Simulation summary

formula & symmetry & case & method & mean atomic volume [Å³ per atom] & experimental value \\
\hline
tetragonal CaTiO3 & I4/mcm & +1.2% biaxial strain in the (001) plane & DFT-PBE & 12 & unstrained CaTiO3 (I4/mcm): volume = 11.76 Å³/atom (298 K, diffraction) \\